Formula & Symmetry & System & observed & Theory & Remark & Result \\
\hline
HfZr3Si8 & Amm2 & - & - & PBEsol & - & electronic density of states near the Fermi level (within about 0.4 eV) 0.241 states/eV per atom \\
GaN (gallium mononitride) & - & (11-20) in-plane biaxial strain of +1.2% & unstrained GaN (P63mc): volume = 11.52 Å³/atom (diffraction) & PBE & - & cell volume per atom 12.0 Å3/atom \\
SnTaS2Se2 & P3m1 & - & - & LDA & doubtful: it includes the strain energy of another functional's geometry & heat of formation -0.54 eV per atom \\
Y3Pd4 & R-3 & at 4 GPa & - & PBE & - & electronic density of states near the Fermi level (within about 0.4 eV) 0.516 states/eV per atom \\
LiTiAg2 & Fm-3m & - & - & PBEsol & - & theoretical bandgap energy 0.00 eV \\
Hf3ZrO8 & Amm2 & +0.8% axial strain in the [100] direction & - & optB88-vdW & - & theoretical minimum vertical band gap 4.435 eV \\
LaCoAl2 & Cmmm & (001) in-plane biaxial strain of +3% & - & PET-OMat-S (machine-learned potential) & - & cell volume per atom 20.6 Å3/atom \\
rock-salt VC & Fm-3m & - & - & PBE & - & electronic density of states near the Fermi level (within about 0.2 eV) 0.574 states/eV per atom; Fermi velocity averaged over the Fermi surface 4.597 10⁵ m/s \\
Y5Ni2Bi & I4/mcm & (001) in-plane biaxial strain of +2.4% & - & PBEsol & - & lattice strain Δd/d0 of the (001) planes -2.982 % \\
SbVSe4 & P-6m2 & on the lattice of SbVS4 & - & PBE+D3(BJ) & - & magnetic moment 0.11 μB/atom \\
YAlO3 (yttrium monoaluminate) & R32 & at 4 GPa & YAlO3 (P63/mmc) at ambient pressure: volume = 12.34 Å³/atom (diffraction) & r2SCAN & - & cell volume per atom 11.1 Å3/atom \\
K2CaC2O6 & R-3m & +3% uniaxial strain along [1-100] & - & HSE06@PBE & - & theoretical minimum vertical band gap 6.434 eV \\
TiPdAgAl & F-43m & - & - & PET-MAD-S 1.6 (machine-learned potential) & - & heat of formation -0.28 eV per atom \\
Nb4CN3 & Imm2 & +3.6% uniaxial deformation along [010], cell otherwise fixed & - & PBEsol & - & electronic density of states near the Fermi level (within about 0.2 eV) 0.413 states/eV per atom; strain energy per atom 32.65 meV atom⁻¹; tension-positive uniaxial stress 26.24 GPa \\
MgO (magnesium monoxide) & - & - & formation enthalpy = -143.84 kcal/mol (periclase) & PBE & - & heat of formation -2.73 eV per atom \\
FeCo6Pt7 & P4/mmm & - & - & EAM (force field) & without LO-TO splitting & maximum zone-center phonon frequency (no LO-TO splitting) 244 1/cm \\
SnGeO4 & I41/a & - & - & PBEsol & - & density ρ 6.799 g/cm³; mean distance to the closest neighbouring atom 1.839 angstrom; cell parameter a 4.825 angstrom; c 10.71 angstrom; ⟨dNN⟩ (Sn site, 8-fold coordination) 2.199 angstrom \\
Pd2GeSi & P4mm & - & - & r2SCAN & - & cell parameter a 3.449 angstrom; c 5.045 angstrom; density ρ 8.678 g/cm³; mean distance to the closest neighbouring atom 2.495 angstrom; shortest center-to-vertex distance in the Ge coordination polyhedron 2.486 angstrom; maximum first-shell bond length around germanium 2.601 angstrom \\
ZrPtSi2 & Pmn21 & (010) in-plane biaxial strain of +2.4% & - & vdW-DF-cx & - & electronic density of states near the Fermi level (within about 0.2 eV) 0.332 states/eV per atom \\
MnFe2Al & I4/mmm & - & - & PBEsol & - & cell volume per atom 11.1 Å3/atom \\
InGa3Se4 & P3m1 & - & - & PET-OMat-S+D3(BJ) (machine-learned potential) & - & cell volume per atom 25.7 Å3/atom \\
Li2PbIn & P4/mmm & - & - & PBE & - & cell volume per atom 21.3 Å3/atom \\
Pb5Zr3Ti2O15 (PZT 60/40) & R3m & (0001) in-plane biaxial strain of +1.2% & - & PBE & - & cell volume per atom 14.4 Å3/atom \\
MoHfP2 & P-3m1 & +3.6% uniaxial deformation along [11-20], cell otherwise fixed & - & optB88-vdW & - & electronic density of states near the Fermi level (within about 0.2 eV) 0.480 states/eV per atom; strain energy per atom 14.99 meV atom⁻¹; tension-positive uniaxial stress 7.776 GPa \\